Simulation summary

Q: What does r²SCAN+U give for Ti2O3 (space group C2/c)?
A: The average volume per atom is 11 Å^3/atom.
In the lab, Ti2O3 (R-3c) shows a volume of 10.53 Å³/atom (diffraction).

Task: estimate the evGW0 result for BiScO4 (space group P2/c).
Answer: calculated energy gap 2.9 eV

Task: estimate the r²SCAN result for Ti3MoRh (space group Cmcm) (remark: the magnetic order is undecided).
Answer: net magnetic moment μ 0.0 μB/atom

Task: estimate the r²SCAN result for Ni9GaB8 (space group Cmcm).
Answer: net magnetic moment μ 0.0 μB/atom

Q: What does r²SCANh give for Ag16InAl15Se8S24 (space group P1)?
A: The average volume per atom is 22 Å^3/atom.

Task: estimate the r²SCAN result for Ba3Nb4O12 (space group Im-3m).
Answer: formation energy per atom -3.1 eV atom⁻¹

Task: estimate the r²SCAN result for the (130) surface of RbBiO2 (space group C2/c).
Answer: surface energy γ 0.3 J/m2

Task: estimate the r²SCAN result for TlTi3N2 (space group P6_3/mmc).
Answer: bulk modulus B0 172 GPa

Q: What does HSE06+D3 give for ZrSnSe3 (space group Pnma)?
A: The calculated lowest direct bandgap is 0.98 eV, the calculated band gap including spin-orbit coupling is 0.95 eV, the theoretical density is 5.88 g/cc and the E_hull (compound itself excluded from the hull) is 10 meV/atom.
Experiment gives it a band gap of 1.0 eV (orthorhombic needle-like phase, single crystal, 300 K, spectroscopic ellipsometry) and a band gap of 1.07 eV (orthorhombic needle-like phase, powder, diffuse reflectance).

Q: What does r²SCAN+rVV10 give for ZrSn(BO3)2 (space group R-3)?
A: The formation energy per atom is -2.7 eV atom⁻¹.

Q: What does r²SCAN give for KNd2NbO6 (space group C2/m)?
A: The formation energy per atom is -3.3 eV atom⁻¹.

Q: What does r²SCAN give for MoNi9Zn2 (space group P4/mmm)?
A: The formation energy per atom is -0.1 eV atom⁻¹.

Q: What does r²SCAN give for PtZnGa (space group P42/mmc)?
A: The formation energy per atom is -0.5 eV atom⁻¹.

Task: estimate the r²SCAN result for a (102)-oriented surface of Ho2NiIn (space group P4/mmm) (spin polarisation off).
Answer: work function Φ 3.4 eV

Task: estimate the r²SCAN result for a (112)-oriented surface of TiTa4W3 (space group Pmmm).
Answer: surface energy γ 2.8 J/m2

Q: What does r²SCAN give for Mg2Cu3Si (space group P6_3/mmc)?
A: The average formation energy E_f for a vacancy set is 1.20 eV.